Computed values

crystal	space group	system	expt.	functional	remark	top optical phonon [cm⁻¹]
tantala	Cmmm	+1.2% shear strain between [100] and [010]	-	DFT-PBEsol	without LO-TO splitting	855
Co3Al	Fm-3m	-	-	DFT-PBEsol	without LO-TO splitting	360
SC16 gallium arsenide	-	+3% uniaxial strain along [001], other dimensions held	unstrained GaAs (F-43m): highest zone-centre phonon = 267.5 cm⁻¹ (zone-centre TO phonon)	Tersoff (force field)	without LO-TO splitting	378
Sr₂PdZn	R3m	-	-	DFT (r2SCAN)	without LO-TO splitting	184
CaYNi₂As₂	P-3m1	-	-	DFT-PBEsol	without LO-TO splitting	282
VOCl₂Br	C2/m	on the lattice of TaOCl2Br	-	HSE06+D3(BJ)	without LO-TO splitting	472
AgIn₃Sb₂Te₂	P-4m2	+1% biaxial strain in the (001) plane	-	DFT-PBEsol	without LO-TO splitting	175
BeO	F-43m	-	BeO (bromellite, P63mc): highest zone-centre phonon = 1097 cm⁻¹ (Raman)	DFT-PBEsol	without LO-TO splitting	719